Calculated properties

r²SCAN predicts that BaCaTc2O6 (I4/mcm) has a largest atomic moment of 1.43 μB, a magnetisation of 0.00 T and a lead of parallel spins over the best other order of -359 meV per magnetic atom. In experiments on Gd3 Ni1 Si2 (Pnma), the net moment is 3.6 μB/atom (by magnetisation measurements, on an annealed sample). r²SCAN predicts that Gd3 Ni1 Si2 (Pnma) (remark: the magnetic order is undecided) has a largest atomic moment of 7.16 μB, a magnetisation of 1.93 T and a size of the spin polarisation at Fermi level of 49 %. r2SCAN+U predicts that Ag1 Br6 Mn1 Sb1 (Pnn2) has a largest atomic moment of 4.56 μB, a magnetisation of 0.00 T and a lead of parallel spins over the best other order of -2 meV per magnetic atom. r²SCAN gives Bi1 O6 Ru1 Tc1 (R3) a largest atomic moment of 1.29 μB and a magnetisation of 0.00 T.